Simulation summary

Compound, Symmetry, Case, Method, Remark, Result, expt.
UFeB2, Pnma, -, DFT-r2SCAN, -, enthalpy of formation -0.30 eV per atom, -
CaPt₂Ga₂, "I4/mmm, #139", -, DFT-PBE, -, average volume per atom 19.6 Å3/atom, -
Cr₆IrSi, "Pm-3, #200", -, DFT-r2SCAN, -, enthalpy of formation -0.08 eV per atom, -
Mn₂SeS, "R-3m, #166", -, DFT-r2SCAN, -, electron density-of-states effective mass 3.40 m₀; m*e along the lightest axis 1.21 m₀; m*e along the heaviest axis 2.53 m₀; interband spacing to the next-higher band at the electron band edge 0.60 eV; hole density-of-states effective mass 0.85 m₀; minimum eigenvalue of the hole effective-mass tensor 0.32 m₀, -
AuSbTe₂, "P3m1, #156", -, DFT-HSE06, -, calculated bandgap energy 0.29 eV, -
KBaTeBr, R3m, -, vdW-DF-cx, -, theoretical density 3.97 g/cc; energy above the convex hull of competing phases 81 meV per atom, -
infinite-layer SrFeO₂, "P4/mmm, #123", -, r²SCAN+rVV10, -, average volume per atom 13.6 Å3/atom, volume = 13.84 Å³/atom (diffraction)
NaScF₄, "P4/nbm, #125", -, DFT-r2SCAN, -, calculated minimum direct energy gap 6.72 eV, -
Ca₃Cu₄Ge, "I4/mcm, #140", -, DFT-r2SCAN, -, enthalpy of formation -0.06 eV per atom, -
NaAsS₂, "Pm, #6", -, DD-RSH-CAM with spin-orbit coupling, -, calculated bandgap energy 0.91 eV, NaAsS2 (P21/c): band gap = 2.23 eV
KNaAgPS₄, "I-4, #82", "gap: HSE06, wavelength: 1064, thickness: 500", "r²SCAN with independent particles and HSE06's gap, at long wavelengths", -, long-wavelength refractive index (IPA) 2.10; independent-particle birefringence Δn in the long-wavelength limit 0.081, -
MoPd₄, "I4/m, #87", -, DFT-r2SCAN, -, average volume per atom 14.8 Å3/atom, -
TlBi, Pm-3m, -, r²SCAN+rVV10, -, enthalpy of formation 0.10 eV per atom, -
LuScS₂, "Pmmn, #59", -, DFT-r2SCAN, -, theoretical density 6.36 g/cc; energy above the convex hull of competing phases 8 meV per atom; E_coh 5.65 eV per atom; DOS at EF 0.46 per eV per atom, -
SrCd₄, "I4/mmm, #139", "wavelength: 300, thickness: 10", DFT-PBEsol, -, minimum plasma energy over polarizations 6.13 eV; intermediate-to-maximum principal plasma frequency ratio 1; reflectance (300 nm) 59 %; localized surface plasmon resonance quality factor −ε1/ε2 at 300 nm 1.07; CIELAB L* 82; a* 14, -
BaAgH, "Cmcm, #63", compare: mixture, RPBE against the same mixture, -, RPBE energy relative to the mixture of competing phases 61 meV per atom, -
LaAlGe, "I4₁md, #109", -, DFT-PBE, -, average volume per atom 23.7 Å3/atom, volume = 23.23 Å³/atom (diffraction)
La3Ge3Br2, C2/m, -, r²SCAN+rVV10, -, magnetic moment per atom 0.00 Bohr magnetons per atom, -
Ru₂RhB₄, "R-3m, #166", -, DFT-r2SCAN, -, average volume per atom 9.7 Å3/atom, -
ScAl₃C₃, "P6₃/mmc, #194", -, a symmetry test for polarity (on r²SCAN's structure), -, intrinsic coercive electric field Ec 0.0 MV/cm, -
KCuHfS₃, "Cmcm, #63", -, DFT-r2SCAN, -, theoretical density 4.89 g/cc; energy above the convex hull of competing phases -74 meV per atom; E_coh 4.81 eV per atom, -
Lu₄Nb₃O₁₂(AsO₄), "P-4, #81", -, r²SCAN+rVV10, -, magnetic moment per atom 0.00 Bohr magnetons per atom, -
Cu₂ICl, "I-42d, #122", -, r²SCAN+rVV10, -, theoretical density 5.32 g/cc; energy above the convex hull of competing phases 57 meV per atom; E_coh 3.11 eV per atom, -
YB₃O₆, "P-6m2, #187", -, DFT-r2SCAN, without LO-TO splitting, ω_max(Γ) 1539 cm-1, -